crystal	space group	system	method	remark	VBM depth below vacuum [eV]	lab value
alpha-arsenic telluride	-	two-dimensional crystal, 1 layer	HSE06@PBE	-	4.91	-
rock-salt LiCl	Fm-3m	(110) surface, 14.3 Å film	LAK	-	7.16	-
hafnium nitride iodide (HfNI)	R3̄m	two-dimensional crystal, 1 layer	DFT-PBE	-	4.76	-
ilmenite-type zinc metatitanate (0001) surface	R3̄	4.6 Å film	PBE+U	-	5.69	-
Cd₂BaP₂ (112̄0) surface	P3̄m1	8.9 Å film	DFT-PBEsol	-	3.88	-
ordered Mg₀.₅Zn₀.₅Se	-	thin film exposing the (112̄0) face, about 8 Å thick ({110} on the underlying cubic axes)	PBE+D3	-	6.00	-
Cs₂Se₃ (100) surface	Cmc2₁	12.2 Å film	DFT-PBE	-	4.41	-
w-indium nitride (101̄0) surface	-	6.1 Å film	DFT-HSE06	-	5.61	-
MoSeTe	P6₃mc	two-dimensional crystal, 3 layers	DFT (LDA)	doubtful	5.69	-
beta-NaFeO2-type lithium thiogallate (010) surface	-	3.9 Å film	optB88-vdW	-	6.77	-
ZrO2	P42/nmc	(100) surface, 5.4 Å film	DFT-PBE	-	4.95	-
Ag₂GeS₃ (010) surface	Cmc2₁	3.5 Å film	HSE06@PBE	-	6.27	-
zinc-blende indium phosphide (110) surface	-	4.2 Å film	DFT-PBEsol	-	5.39	ionisation energy = 5.85 eV ((110) face, photoemission)
Ba3Zn2As4	C2/m	(010) surface, 9.0 Å film	DFT-PBE	-	3.01	-
rutile germanium dioxide (001) surface	-	4.3 Å film	HSE06@PBE	-	8.28	-
hexagonal diamond silicon (101̄0) surface	-	16.6 Å film, hydrogen-capped	DFT-PBE	-	4.39	-
AlIn₂Sb₂As (010) surface	Imm2	6.6 Å film	DFT-PBE	-	4.60	-
GaAsP₂Se₆	R3	two-dimensional crystal, 1 layer	HSE06@PBE	-	5.54	-
berndtite (tin disulfide)	P3̄m1	two-dimensional crystal, 2 layers	PBE+D3(BJ)	-	6.72	SnS2 (P-3m1): ionisation energy = 6.44 eV (single crystal, 300 K, slight surface contamination, possible band bending, XPS)
magnesium silicon nitride (MgSiN₂)	P3m1	(112̄0)-oriented surface, 9.3 Å film	DFT-PBE	-	4.70	-
InS	R3m	sheet, 2 layers	PBE+D3(BJ)	-	6.11	-
AlInO₃ (100) surface	C2/m	18.9 Å film	WC	-	6.73	-
WSSe	Cm	sheet, 2 layers	HSE06@PBE	doubtful	5.27	-
alpha-cristobalite silica (100) surface	-	7.5 Å film	DFT-HSE06	-	9.35	SiO2 (amorphous): ionisation energy = 9.4 eV